First-principles data

Compound; Space group; Theory; Volume [Å³/atom]; experiment
Pd3Bi; Cmcm, No. 63; r²SCAN; 17.3; -
Y5FeSb3; P63/mcm, No. 193; r²SCAN; 25.5; -
BaNd2PtO5; P4/mbm; GGA-PBE; 15.5; BaNd2PtO5 (P-4b2): volume 15.00 Å³/atom (diffraction)
ZnMnFe4O8; F-43m; r2SCAN+U; 10.9; -
KSrTaO4; Cmcm, No. 63; HSE; 15.0; -
DyPdHg; P-62m, No. 189; GGA-PBE; 21.8; -
KLiIn; I-42m, No. 121; r²SCAN; 31.0; -
YCo3; R-3m; r²SCAN; 14.7; volume 14.79 Å³/atom (diffraction)